Simulation summary

Formula  Space group  Case  Theory  Volume [Å³/atom]  expt.
As2TiVZr2  Immm, No. 71  -  DFT-r2SCAN  17  -
Cd5MgS6  P3m1, No. 156  -  PET-OMAD-S+D3(BJ) (machine-learned potential)  24  -
AlBi2Ga2Sb5  R3m, No. 160  -  PET-OMAD-S (machine-learned potential)  33  -
magnetite (Fe3O4)  Fd-3m  +3% uniaxial strain along [001]  DFT-r2SCAN  11  unstrained Fe3O4 (Fd-3m): volume = 10.56 Å³/atom (diffraction)
In2GaAsSb2  P-4m2  at 8 GPa  r2SCAN+SOC  27  -
AgMgZn2  I4/mmm, No. 139  -  DFT-r2SCAN  16  -
AlInN3Sc  P-3m1, No. 164  -  DFT-PBEsol  11  -
zinc-blende cadmium(II) telluride  -  uniaxial strain ε = +2% along [001]  DFT (LDA)  33  unstrained CdTe (F-43m): volume = 34.01 Å³/atom (diffraction)
CdMgSe2  I-42d, No. 122  -  PET-OMAD-S (machine-learned potential)  27  -
C2GeSi  P-6m2, No. 187  external pressure of 1.5 GPa  r2SCAN+rVV10  14  -
Pt2Ru4TaW  C2/m, No. 12  -  rVV10  15  -
InLaSnZn  Pmmm, No. 47  -  PET-OMAD-S (machine-learned potential)  24  -
Al9Ni2Ti  P-1, No. 2  -  PET-OMat-S (machine-learned potential)  15  -
Cl5In2K3  I4/mmm, No. 139  -  mBEEF  33  -
LaNiRh  Imma, No. 74  -  DFT-PBEsol  17  -
BiClHg3I2  Pm, No. 6  -  DFT-PBEsol  36  -